Calculated properties

r2SCAN meta-GGA run on Y₂CoRu₃P₄ in C222, (001)-plane biaxial strain: +1% finished: d_max from Co to its first coordination shell = 2.297 Å, relative change in the (001) interplanar spacing = -0.472 %
SCAN run on Mg₃In₂ in P3̄m1 finished: ΔE_f = -0.10 eV per atom
HSE06 hybrid DFT run on In₂PdNi in P4/mmm finished: ΔE_f = -0.44 eV per atom
DFT (PBEsol) run on Cd₇S₂Se₃Te₂ in R3m finished: wavenumber of the lowest-lying optical phonon at the Brillouin zone centre (negative if imaginary) = 17.48 1/cm
DFT (PBEsol) run on Ta₈Pd in I4/mmm finished: bulk modulus K = 212 GPa
DFT (PBEsol) run on TiNbMoCu₅ in P4/mmm finished: second-order elastic constant C33 = 223.6 GPa, second-order elastic constant C44 = 106.0 GPa, ν_VRH = 0.344, v_L (polycrystal) = 5.499 km/s, polycrystalline shear wave velocity = 2.680 km/s, Debye temperature (elastic) = 379.5 K
r2SCAN meta-GGA run on LaSeO₃Cl in P2₁/m (remark: doubtful) finished: hole conductivity effective mass (directional harmonic mean) = 4.846 m_e
HISS run on Sc₂PBi in P6₃/mmc, at 1.5 GPa finished: cell volume per atom = 22.1 Å³ per atom
PET-OMat-S+D3(BJ) (machine-learned potential) run on ordered In₀.₂₅Ga₀.₂₅Al₀.₅Sb in P4̄2m finished: bulk modulus K = 48 GPa
GW (G0W0@PBEsol) run on Y₂S₂Se in Immm finished: theoretical E_gap = 2.96 eV
HISS+SOC run on ordered TlGaS₁.₅Te₀.₅ in P3m1, at 1 GPa finished: theoretical min. direct gap = 0.565 eV
r2SCAN meta-GGA run on LiAgAl₂Te₄ in I4̄ finished: wavenumber of the lowest-lying optical phonon at the Brillouin zone centre (negative if imaginary) = 41.16 1/cm
r2SCAN+D3(BJ)-ATM+SOC run on Ga5PAsSb3 in R3m, +1.6% biaxial strain in the (10-10) plane finished: theoretical E_gap = 0.00 eV
DFT (PBEsol) run on Sr2PdLiN in P4/mmm (remark: without LO-TO splitting) finished: highest phonon wavenumber at q = 0 (without LO–TO splitting) = 598 1/cm
r2SCAN meta-GGA run on Y₂Rh₄Ga₃BC₂ in Amm2 finished: mass per unit volume = 7.283 g cm⁻³, avg. NN distance r_NN = 2.075 Å, unit-cell parameter a = 5.500 Å, lattice parameter b = 5.426 Å, c lattice constant = 12.74 Å, mean nearest-neighbour distance of B = 1.534 Å
SCAN run on LaAlO₃ in P2₁/m finished: theoretical min. direct gap = 4.771 eV [expt.: LaAlO3 (R-3c): band gap = 5.6 eV (single crystal, optical measurement)]